compound  symmetry  method  result  measured
CsYZn₂Cl₈  R3̄  r2SCAN+rVV10  energy above hull (E_hull) 26 meV/atom; atomisation energy per atom 3.60 eV per atom; D_calc 3.27 g/cm³  -
CaCuMnTe₃  P2₁/m  r2SCAN+rVV10  site-resolved magnetic moment (Mn) 4.19 μ_B  -
Sr₂LaCu₄O₈  Cmmm  r²SCAN  principal EFG component V_zz at the Sr site 4.00 ×10²¹ V/m²; quadrupole asymmetry parameter for strontium 0.79; magnitude of the Sr quadrupole coupling constant 29.5 MHz; highest nuclear quadrupole resonance frequency of strontium 4.66 MHz; principal EFG component V_zz at the La site -15.6 ×10²¹ V/m²; quadrupole asymmetry parameter for lanthanum 0.00  -
Ba(OCN)I  Pnma  r²SCAN  E_form -1.54 eV per atom  -
La₃PSe₂  C2/m  HSE  calculated energy gap 0.00 eV  -
GaF3  Fd-3m  r²SCAN  bulk modulus B_0 70 GPa  GaF3 (R-3c): bulk modulus = 28 GPa (powder, angle-dispersive X-ray diffraction up to 10 GPa)
TaAu₃  Pmmn  r²SCAN  calculated band gap including spin-orbit coupling 0.00 eV  -
Li2USe3  Cmmm  HSE  calculated direct band gap 2.48 eV  -
BaNi₂SbAs  P4/nmm  r²SCAN  ω_p 3.92 eV; RMS Fermi velocity 4.25 ×10⁵ m/s; ρλ 14.8 ×10⁻¹⁶ Ω m²; minimum unscreened plasma frequency 1.77 eV; maximum plasma energy ħω_p 4.63 eV; product of bulk resistivity and mean free path (ρ_0λ) along the optimal axis 10.8 ×10⁻¹⁶ Ω m²  -
RbMnSeCl6  P1  r2SCAN+U+rVV10  mean Bader atomic volume of rubidium 28.1 Å3; mean Bader atomic volume of manganese 11.3 Å3; mean Bader atomic volume of selenium 23.0 Å3; mean Bader atomic volume of chlorine 31.0 Å3  -
MgIrSn₃  C2/m  r²SCAN  ε_2 at 0.5 eV excluding the intraband (Drude) term 56; ε_2 at 0.75 eV excluding the intraband (Drude) term 44; ε_2 at 1 eV excluding the intraband (Drude) term 44; ε_2 at 1.25 eV excluding the intraband (Drude) term 34; ε_2 at 1.5 eV excluding the intraband (Drude) term 25; ε_2 at 2 eV excluding the intraband (Drude) term 21  -
Pt₂Zn  Pnma  r²SCAN  DOS at E_F with SOC 0.50 per eV per atom; atomization energy per atom with SOC 4.34 eV per atom  -
Zr₃PTe₃  P2₁/m  HSE  calculated band gap including spin-orbit coupling 0.00 eV  -
KPbPaS4  Imma  r2SCAN+rVV10  average electron effective mass 7.40 m0  -
Ir2In5  C2/c  r²SCAN  stiffness coefficient c46 3.7 GPa  -
CaGa6  P4/mmm  r²SCAN  principal EFG component V_zz at the Ca site -0.36 ×10²¹ V/m²; quadrupole asymmetry parameter for calcium 0.00; magnitude of the Ca quadrupole coupling constant 0.354 MHz; highest nuclear quadrupole resonance frequency of calcium 0.076 MHz  -
Sr₂PtCu  Amm2  r²SCAN  5d orbital population per Pt atom (occupied states) 9.5; centroid of the occupied Pt 5d PDOS (E_F = 0) -2.89 eV; 3d orbital population per Cu atom (occupied states) 9.9; centroid of the occupied Cu 3d PDOS (E_F = 0) -2.82 eV  -
ZnNi₂TeO₆  Pnnm  r2SCAN+U  m_h* along c 5.9 m0; hole effective mass along a 6.9 m0; m_h* along b 12 m0  -
La₇AsP₅  Cmcm  r2SCAN+rVV10  5d orbital population per La atom (occupied states) 2.0; 4f orbital population per La atom (occupied states) 0.2; centroid of the occupied La 4f PDOS (E_F = 0) -2.11 eV; 4s orbital population per As atom (occupied states) 1.6; centroid of the occupied As 4s PDOS (E_F = 0) -10.57 eV; 4p orbital population per As atom (occupied states) 3.9  -
La₄PdCu₃  Pmm2  r²SCAN  DOS at E_F 0.83 per eV per atom  -
LiPr(SO₄)₂  P2₁/c  r2SCAN shifted to the HSE06 gap  n at 589 nm along the indicatrix axis 24° from the crystallographic c axis 1.63; refractive index n_b at 589 nm 1.65; refractive index n at 39° from [100] (λ = 589 nm) 1.66  -
Na2CuMnCl6  P1  HSE  max. abs. magnetic moment per Mn atom (within atomic spheres) 4.43 μ_B; max. abs. magnetic moment per Cu atom (within atomic spheres) 0.68 μ_B  -
C12H12CuN4O4  C2/c  r2SCAN+rVV10  saturation magnetic polarisation J_s 0.038 T  -
BaTeSe3  Pnma  r2SCAN+rVV10 shifted to the HSE06 gap  refractive index at 589 nm for light polarized along a 3.26; refractive index n_b at 589 nm 3.76; refractive index n in the crystallographic c direction at λ = 589 nm 3.56  -